First-principles data

- Cu2SnGeO6 (No. 25): rVV10 (remark: not the ground state; doubtful: two programs disagree under rVV10) V/N 12.6 Å^3/atom
- Al4AsSb3 (P-4m2), +1% uniaxial strain along [100]: PET-MAD-S 1.6 (machine-learned potential) V/N 27.9 Å^3/atom
- PbCd2ZnSe4 (No. 6), -1.2% (001) biaxial strain: HSE06 hybrid DFT V/N 28.5 Å^3/atom
- BaPbPtO3 (C2/m): DFT (PBEsol) V/N 16.5 Å^3/atom
- Ga3Al2N3Sb2 (No. 160): r2SCAN meta-GGA V/N 17.3 Å^3/atom
- MgBeSi2P4 (No. 82): MS1 V/N 18.8 Å^3/atom
- NbAuZn2 (No. 65): DFT (PBEsol) V/N 15.4 Å^3/atom
- KZnAs (No. 194): PET-OMat-S (machine-learned potential) V/N 27.4 Å^3/atom; vs experimental value: volume 26.43 Å³/atom (diffraction)